Simulation summary

## Ga8Se3S5 (P1), neutral missing Se atom (v_{Se}) (site 1 of 3), 32-atom supercell
r2SCAN+D3(BJ)-ATM results
calculated max. energy gap near E_F: 0.715 eV
calculated occupied-unoccupied gap: 0.715 eV

## H2MnOCl2 (Pnma)
GGA-PBEsol results
maximum local spin moment: 4.206 μB

## Ba2CaBiO6 (R-3), (11-20) surface, 6.1 Å film
HISS results
average DOS within approximately ±0.2 eV of the Fermi level: 0.584 states/eV per atom

## SrPtH4 (Immm), (001) facet, film thickness 7.0 Å
r²SCAN results
surface formation energy: 0.27 J m-2

## TaNbC2 (P-6m2), Si substituting for C (next to 3 Nb and 2 Ta), 1 in 16
mBEEF results
remark: doubtful: it includes the strain energy of another functional's geometry
ΔE_sub: 3.40 eV

## HfPtSe3Te (C2/m), 2D sheet, 1L
r2SCAN+rVV10 results
remark: doubtful
vacuum work function: 4.93 eV

## Si (P21/m), (100) surface, 14.2 Å film, hydrogen-capped
TASK results
E_vac − E_CBM: 3.76 eV

## Cu2ZnSiS4 (Pmn2_1)
r²SCAN results
unit-cell parameter a: 7.312 angstrom
b: 6.410 angstrom
c-axis lattice parameter: 6.115 angstrom
expt.: a = 7.437, b = 6.4, c = 6.139 Å (single crystal, 296 K, single-crystal X-ray diffraction, on the paper's own axes)

## Ta5Co (Cmmm), (100) facet, film thickness 9.1 Å
EAM (force field) results
surface formation energy: 1.92 J m-2

## MnFe2Ni3 (P4/mmm), (101) facet, film thickness 9.5 Å
LDA results
vacuum work function: 4.40 eV

## Rh2In2Sn (P4/mbm)
PBEsol+DMFT results
maximum long-time d-shell magnetic moment in the paramagnetic phase: 0.041 μB
largest instantaneous d-shell magnetic moment: 1.115 μB
m*/m_band: 1.070

## NpIr2Si2 (P4/nmm), Zn dopant on a Si site (Zn_{Si}) (5-fold site), with 12.5% zinc
GGA-PBEsol results
remark: not the ground state
unit-cell parameter a: 4.103 angstrom
c-axis lattice parameter: 9.794 angstrom
mean dopant-site bond length (CN = 5): 2.493 angstrom
volumetric strain based on volume per atom: 0.880 %

## Ag2BiSbSe4 (Imma), (110) facet, film thickness 5.7 Å
HSE06 results
calculated smallest valence-to-conduction band gap at the same k-point: 1.795 eV

## Cu2SnBr6 (R-3), 2D sheet, 1L
HISS results
calculated smallest valence-to-conduction band gap at the same k-point: 2.284 eV

## MnPdPt3Zn3 (Pmmm)
r2SCAN+rVV10 results
ΔE_f: -0.65 eV atom⁻¹

## Bi8Se5Cl (R3m), pair arrangement: intermediate
HSE06+D3(BJ) results
remark: doubtful: it includes the strain energy of another functional's geometry
defect–defect interaction energy (negative if attractive): 0.434 eV

## VMoRu (P4/nmm), (001) facet, film thickness 9.2 Å
r²SCAN results
surface formation energy: 2.11 J m-2

## Ba, (0001)-oriented film, thickness ~14 Å, Eu replacing the outermost Ba atoms
r²SCAN results
magnetic moment per atom: 4.15 μB/atom

## Nb2AsP (C2), Hf dopant on a Nb site (Hf_{Nb}) (site 5 of 5), 1 out of 16
SCAN+rVV10 results
remark: doubtful: it includes the strain energy of another functional's geometry
ΔE_sub: -0.17 eV

## VMo3, (010)-oriented film, thickness ≈ 9 Å, indexed as {110} in the underlying cubic cell, Ti substituted for the outermost V
GGA-PBEsol results
mean nearest-neighbor separation: 2.629 angstrom
distance between the outermost atomic planes: 6.562 angstrom
shortest interatomic distance between a substituted site and the remainder of the film: 2.688 angstrom

## Mg3IrCu2 (P-3m1), (10-10) facet, film thickness 7.6 Å
r²SCAN results
remark: doubtful
average DOS within approximately ±0.2 eV of the Fermi level: 0.328 states/eV per atom

## Ba3SrNb2O9 (P-3m1), Cu dopant on a Nb site (Cu_{Nb}), 1 out of 4
GGA-PBEsol results
ΔE_sub: 10.77 eV

## Sc2AsSe (R-3m), (11-20) surface, 9.5 Å film
HSE06 results
calculated energy band gap: 0.00 eV

## Ti3SiO (Cmcm)
HSE06 results
remark: doubtful: it includes the strain energy of another functional's geometry
ΔE_f: -1.56 eV atom⁻¹

## W2SSe3 (Pmm2), P dopant on a Se site (P_{Se}) (site 1 of 3), 1 out of 12
r2SCAN+rVV10 results
remark: doubtful: it includes the strain energy of another functional's geometry
ΔE_sub: 1.33 eV

## KVCl6 (F-43m), W dopant on a vanadium site (W_{V}), 1 out of 4
HSE06 results
remark: doubtful
calculated max. energy gap near E_F: 1.160 eV
calculated occupied-unoccupied gap: 1.160 eV

## Cs2KCdF6 (C2/m)
GAM results
average DOS within approximately ±0.4 eV of the Fermi level: 0.726 states/eV per atom

## Rh2CoSn (I4/mmm), (100) facet, film thickness 4.0 Å
GGA-PBEsol results
remark: doubtful
average DOS within approximately ±0.2 eV of the Fermi level: 1.249 states/eV per atom

## MoSTe, 2D sheet
GGA-PBEsol results
calculated max. energy gap near E_F: 1.206 eV
calculated occupied-unoccupied gap: 1.206 eV

## YSc2Cu, (110)-oriented film, roughly 8 angstroms thick, using the ordered phase's crystallographic axes
r²SCAN results
vacuum work function: 3.38 eV

## MgZnSSe (P63mc), neutral S vacancy, 32-atom cell
GW (G0W0 from r2SCAN) results
calculated max. energy gap near E_F: 3.153 eV
calculated occupied-unoccupied gap: 3.153 eV

## Nb3TeI7 (P3m1), 2D sheet, 1L
HSE06+D3(BJ) results
remark: doubtful
VBM depth below vacuum: 5.22 eV